Calculated properties

Compound	Space group	Case	measured	Theory	Remark	Result
Cu3P2O8	R3	-	-	r2SCAN-L	not the ground state	calculated widest band gap in the vicinity of the Fermi level 2.429 eV; calculated ε(lowest unoccupied) − ε(highest occupied) 0.742 eV
C40 CrSi2	P6222	-	band gap = 0.35 eV (C40, single crystal)	optB88-vdW	-	calculated widest band gap in the vicinity of the Fermi level 0.386 eV; calculated ε(lowest unoccupied) − ε(highest occupied) 0.386 eV
As3 Ga1 In4 P2	C2, monoclinic	mercury substitutional on indium (Hg_In) (next to 3 As and 1 P), substitution level 1/12	-	r2SCAN+D4	-	calculated widest band gap in the vicinity of the Fermi level 0.478 eV; calculated ε(lowest unoccupied) − ε(highest occupied) 0.000 eV
6H-ZnS	-	-	band gap = 3.84 eV (6H)	HSE06	-	calculated widest band gap in the vicinity of the Fermi level 3.302 eV; calculated ε(lowest unoccupied) − ε(highest occupied) 3.302 eV
Sr2PbO4-type Cd2SnO4	-	calcium substitutional on tin (Ca_Sn), substitution level 1/4	-	r2SCAN0	doubtful	calculated widest band gap in the vicinity of the Fermi level 1.352 eV
Cr1 Cs1 Te2	R3m, rhombohedral	neutral chromium vacancy (V_Cr), 28 atoms/cell	-	HSE06	-	calculated widest band gap in the vicinity of the Fermi level 0.616 eV; calculated ε(lowest unoccupied) − ε(highest occupied) 0.000 eV; net spin magnetic moment per cell 15 μB; largest on-site spin moment 3.413 μB
Rb1 Sc1 Te2	R3m, rhombohedral	-	-	r²SCAN	-	calculated widest band gap in the vicinity of the Fermi level 1.256 eV; calculated ε(lowest unoccupied) − ε(highest occupied) 1.256 eV
Au1 Cl4 Rb1	C2/c, monoclinic	-	optical gap = 2.37 eV (layered ABX4 type, monoclinic, powder absorption spectroscopy)	DD-RSH-CAM	-	calculated widest band gap in the vicinity of the Fermi level 4.956 eV; calculated ε(lowest unoccupied) − ε(highest occupied) 4.956 eV
Ga1 In1 N2	Cc, monoclinic	cadmium substitutional on indium (Cd_In) (site 1 of 2), substitution level 1/12	In0.5Ga0.5N (alloy, wurtzite, P63mc): band gap = 1.75 eV (film, 295 K, optical absorption)	r²SCAN	doubtful: the moment doesn't fit the electron count, so bands are partly filled on this k-mesh	calculated widest band gap in the vicinity of the Fermi level 0.735 eV; calculated ε(lowest unoccupied) − ε(highest occupied) 0.000 eV
Ga1 I4 Na3	I4/mmm, tetragonal	neutral gallium on the sodium site (Ga_Na) (site 1 of 2), 32 atoms/cell	-	HSE06	-	calculated widest band gap in the vicinity of the Fermi level 2.574 eV; calculated ε(lowest unoccupied) − ε(highest occupied) 2.574 eV
15R-SiC	R3m, rhombohedral	selenium substitutional on silicon (Se_Si) (site 3 of 5), substitution level 1/35	undoped SiC (15R, R3m): band gap = 3.05 eV (indirect, exciton gap)	MS1	-	calculated widest band gap in the vicinity of the Fermi level 1.885 eV; calculated ε(lowest unoccupied) − ε(highest occupied) 0.000 eV
clinopyroxene MgGeO3	C2/c	Mo substituting for Mg (site 2 of 2), 8.33% Mo	undoped MgGeO3 (Pbca): optical gap = 5.68 eV (polycrystal, 295 K, diffuse reflectance)	MS-PBEl	doubtful: the moment doesn't fit the electron count, so bands are partly filled on this k-mesh	calculated widest band gap in the vicinity of the Fermi level 1.474 eV; calculated ε(lowest unoccupied) − ε(highest occupied) 0.000 eV
La1 O3 Y1	P-6m2, hexagonal	neutral lanthanum vacancy (V_La), 30 atoms/cell	-	DD-RSH-CAM	-	calculated widest band gap in the vicinity of the Fermi level 2.721 eV; calculated ε(lowest unoccupied) − ε(highest occupied) 0.000 eV; net spin magnetic moment per cell 3 μB; largest on-site spin moment 0.484 μB
Ca6 O8 Ti1	Fm-3m, cubic	neutral oxygen vacancy (V_O) (6-fold site), 30 atoms/cell	-	revPBE0	-	calculated widest band gap in the vicinity of the Fermi level 3.249 eV; calculated ε(lowest unoccupied) − ε(highest occupied) 2.278 eV
Ba1 O3 Ti1	C2221, orthorhombic	-	Ba1 O3 Ti1 (perovskite, P4mm): band gap = 3.3 eV (approximate)	DD-r2SCANH	-	calculated widest band gap in the vicinity of the Fermi level 4.178 eV; calculated ε(lowest unoccupied) − ε(highest occupied) 4.178 eV
AuO	I41/a	-	-	HSE06	-	calculated widest band gap in the vicinity of the Fermi level 1.304 eV; calculated ε(lowest unoccupied) − ε(highest occupied) 1.304 eV
CdCN2	R-3m	-	-	HSE06	-	calculated widest band gap in the vicinity of the Fermi level 3.625 eV; calculated ε(lowest unoccupied) − ε(highest occupied) 3.625 eV
Al5 As6 Ga1	C222, orthorhombic	cadmium substitutional on aluminum (Cd_Al) (site 1 of 3), substitution level 1/10	-	HSE06	-	calculated widest band gap in the vicinity of the Fermi level 1.726 eV; calculated ε(lowest unoccupied) − ε(highest occupied) 0.000 eV
Cd1 S3 Zn2	Imm2, orthorhombic	gallium substitutional on cadmium (Ga_Cd), substitution level 1/5	-	r2SCAN+D3(BJ)	-	calculated widest band gap in the vicinity of the Fermi level 1.968 eV; calculated ε(lowest unoccupied) − ε(highest occupied) 0.000 eV
O5 Si1 V2	I41/amd, tetragonal	cadmium substitutional on vanadium (Cd_V), substitution level 1/8	-	HSE06	-	calculated widest band gap in the vicinity of the Fermi level 1.351 eV; calculated ε(lowest unoccupied) − ε(highest occupied) 1.351 eV; net spin magnetic moment per cell 13 μB; largest on-site spin moment 1.725 μB
Cd4 Mg2 Se1 Te5	P3m1, trigonal	iodine substitutional on tellurium (I_Te) (site 1 of 5), substitution level 1/15	-	HSE06	-	calculated widest band gap in the vicinity of the Fermi level 1.153 eV; calculated ε(lowest unoccupied) − ε(highest occupied) 0.000 eV
Ag1 Ga4 In1 Te8	C2, monoclinic	-	-	HSE06	-	calculated widest band gap in the vicinity of the Fermi level 0.929 eV; calculated ε(lowest unoccupied) − ε(highest occupied) 0.929 eV
F1 H2 K3	Immm, orthorhombic	selenium substitutional on fluorine (Se_F), substitution level 1/5	-	HISS	-	calculated widest band gap in the vicinity of the Fermi level 3.438 eV; calculated ε(lowest unoccupied) − ε(highest occupied) 1.736 eV; net spin magnetic moment per cell 1 μB; largest on-site spin moment 0.754 μB
O1 Pb1	P4/nmm, tetragonal	tantalum substitutional on lead (Ta_Pb), 5% Ta-doped	undoped O1 Pb1 (α-O1 Pb1 litharge, tetragonal, P4/nmm): band gap = 1.92 eV	HSE06	-	calculated widest band gap in the vicinity of the Fermi level 1.406 eV; calculated ε(lowest unoccupied) − ε(highest occupied) 0.000 eV
thortveitite-type Lu2Si2O7	-	-	optical gap = 7.15 eV (10 K, exciton peak in synchrotron VUV luminescence excitation)	r2SCAN0	-	calculated widest band gap in the vicinity of the Fermi level 7.631 eV; calculated ε(lowest unoccupied) − ε(highest occupied) 7.631 eV
tetragonal perovskite PbTiO3	-	silicon substitutional on oxygen (Si_O) (1-fold site), substitution level 1/18	-	DSH	-	calculated widest band gap in the vicinity of the Fermi level 1.321 eV; calculated ε(lowest unoccupied) − ε(highest occupied) 1.321 eV; net spin magnetic moment per cell 2 μB; largest on-site spin moment 0.560 μB
Ag2 Se1 Si1 Te2	Cm, monoclinic	tin substitutional on silicon (Sn_Si), substitution level 1/6	-	DD-r2SCANH	-	calculated widest band gap in the vicinity of the Fermi level 1.035 eV; calculated ε(lowest unoccupied) − ε(highest occupied) 1.035 eV
Ag1 F6 Na1	R-3, rhombohedral	potassium substitutional on sodium (K_Na), substitution level 1/4	-	PBEsol	-	calculated widest band gap in the vicinity of the Fermi level 1.519 eV; calculated ε(lowest unoccupied) − ε(highest occupied) 1.519 eV
Ba1 Ca1 Mn1 Te3	Cmcm, orthorhombic	neutral calcium on the barium site (Ca_Ba), 36 atoms/cell	-	r²SCAN	not the ground state	calculated widest band gap in the vicinity of the Fermi level 1.163 eV; calculated ε(lowest unoccupied) − ε(highest occupied) 1.163 eV
Al1 Cd2 In3 O8	R-3m, rhombohedral	tin substitutional on indium (Sn_In), substitution level 1/6	-	r2SCAN+rVV10	-	calculated widest band gap in the vicinity of the Fermi level 1.501 eV; calculated ε(lowest unoccupied) − ε(highest occupied) 0.000 eV
InGa5P4As2	Pm	-	-	TPSS	-	calculated widest band gap in the vicinity of the Fermi level 0.940 eV; calculated ε(lowest unoccupied) − ε(highest occupied) 0.940 eV
N1 O1 P1	Cc, monoclinic	fluorine substitutional on oxygen (F_O), substitution level 1/12	-	GW (G0W0 from r2SCAN)	doubtful	calculated widest band gap in the vicinity of the Fermi level 3.833 eV